Within r²SCAN, Sb at the S position (Sb(S)) (next to 3 Re) in rhombohedral TaRe3S4Te4 in R3m (substituted fraction x = 1/16) is found to have a lattice constant a of 7.109 Å, a lattice constant c of 18.51 Å, a mean distance from the doped site to its 3 nearest neighbours of 2.658 Å and a change in volume per atom of 0.701 %.
In the lab, Mg0.25Zn0.75O (alloy, wurtzite, P63mc) shows a band gap of 3.8 eV (film, 300 K, optical absorption). Within vdW-DF2, orthorhombic ordered Mg0.25Zn0.75O in Cmcm is found to have a calculated band gap of 1.6 eV.
Lu4Rh7Ge6 in Im-3m was studied in r²SCAN, where its density of states within about 0.4 eV of the Fermi level equals 0.382 states/eV per atom.
Neutral Rh on the Ga site (Rh(Ga)) in tetragonal RuRhGa2 in P4/mmm (32-site supercell) was studied in GGA-PBEsol, where its density of states within about 0.4 eV of the Fermi level equals 0.512 states/eV per atom.
HgZn3STe3 in Amm2 was studied in HSE, where its calculated smallest direct gap equals 0.968 eV.
Within r²SCAN, tetragonal V7Pt in I4/mmm is found to have a density of states within about 0.4 eV of the Fermi level of 0.863 states/eV per atom.
The (010) surface plane of monoclinic barium diazide in P21/m (t_film = 10.8 Å) was studied in HSE, where its electron affinity equals 1.0 eV.
Within HSE, a neutral H interstitial defect (H(i)) in trigonal W3CrCN3 in P3m1 (32-atom host supercell, chemical potentials taken from the elemental phases) (remark: doubtful: it includes the strain energy of another functional's geometry) is found to have a formation energy of 1.1 eV.
Within r²SCAN+rVV10, a neutral Fe monovacancy (V(Fe)) (site 3 of 4) in monoclinic Fe4Co5Ni7 in P2/m (32-atom host supercell, chemical potentials taken from the elemental phases) (remark: doubtful: it includes the strain energy of another functional's geometry) is found to have a formation energy of 2.4 eV.
Within GGA-PBEsol, the (11-20) surface plane of hexagonal PtPd3 in P-6m2 (t_film = 5.5 Å) is found to have a work function of 5.3 eV.
Within HSE, the (010) surface plane of monoclinic Ba7Sb4O in C2/m (t_film = 8.5 Å) is found to have a calculated smallest direct gap of 0.961 eV.
Within SG4, the (110) surface plane of orthorhombic ordered In0.5Ga0.5As in Amm2 (t_film = 8.7 Å) (remark: doubtful: it includes the strain energy of another functional's geometry) is found to have a surface energy of 0.5 J/m².
Within GGA-PBEsol, neutral Co on the W site (Co(W)) in orthorhombic WRh2Co in Ama2 (32-site supercell) is found to have a mean outward shift of the defect site's first shell of neighbours of -0.010 Å and a largest shift of a host atom of 0.022 Å.
A neutral Sb monovacancy (V(Sb)) (site 6 of 7) in rhombohedral InAl6Sb7 in R3m (42-atom host supercell, chemical potentials taken from the elemental phases) was studied in GGA-PBEsol, where its formation energy equals 3.2 eV.
Within MACE-MPA-0 (machine-learned potential), monoclinic InGaAl8N4P6 in Cm is found to have a longitudinal speed of sound in a polycrystal of 6.875 km/s, a transverse speed of sound in a polycrystal of 3.557 km/s and an elastic Debye temperature of 460.9 K.
Within PET-MAD-S 1.6 (machine-learned potential), monoclinic Ga2Al2AsSb3 in Cm is found to have a volume of 27 Å³ per atom.
The (100) surface plane of tetragonal LaAg2Al2 in P4/nmm (t_film = 13.2 Å) was studied in r²SCAN, where its calculated band gap equals 0.0 eV.
TiSnSe4 in P-3m1 was studied in optB88-vdW, where its calculated gap between filled and empty levels equals 0.000 eV.
When KTaO3 (Pm-3m) is measured, the band gap is 3.5 eV (n-type). Within BEEF-vdW, Ru at the Ta position (Ru(Ta)) in cubic potassium tantalum oxide in Pm-3m (substituted fraction x = 1/8) (remark: doubtful) is found to have a calculated widest gap near the Fermi level of 0.953 eV.
The (001) surface of ScNbB3 in Cmcm (6.2 Å film) was studied in r²SCAN+D3(BJ) (remark: doubtful: it includes the strain energy of another functional's geometry), where its surface energy equals 3.7 J/m².
The (100) surface plane of tetragonal ScGeO in P4/nmm (t_film = 9.2 Å) was studied in vdW-DF-C09, where its density of states within about 0.2 eV of the Fermi level equals 0.169 states/eV per atom.
Within GGA-PBEsol, rhombohedral La6SnO12 in R-3 is found to have a density of states within about 0.4 eV of the Fermi level of 1.000 states/eV per atom.
Pt at the Pd position (Pt(Pd)) in tetragonal LaYPd2 in P4/mmm (substituted fraction x = 1/16) was studied in HSE12, where its density of states within about 0.4 eV of the Fermi level equals 0.576 states/eV per atom.
Within GGA-PBEsol, the (110) surface plane of tetragonal magnesium sulphate in I41/amd (t_film = 11.6 Å) is found to have a surface energy of 0.4 J/m².